Simulation summary

crystal, space group, system, functional, calculated energy band gap [eV], measured
ScInS₂, "R3̄m, #166", -, HSE, 0.82, -
AsVO₄, "I4₁/amd, #141", -, mTASK, 1.83, -
Au₂GaSb, "R3m, #160", -, HISS+SOC, 0.00, -
CaZnHgF₆, "Imm2, #44", -, HSE, 4.61, -
Ta6NiPt3, Amm2, -0.75% biaxial strain in the (100) plane, HSE, 0.00, -
post-perovskite MgGeO3, Cmcm, "+1% biaxial strain in the (100) plane, other dimensions held", vdW-DF2, 2.63, "unstrained MgGeO3 (Pbca): optical gap = 5.68 eV (polycrystal, 295 K, diffuse reflectance)"
LuNbO₄, "I4₁/amd, #141", external pressure of 6 GPa, HSE, 5.65, -
Ag₃AuInSn, "P3m1, #156", -, r²SCAN+SOC, 0.00, -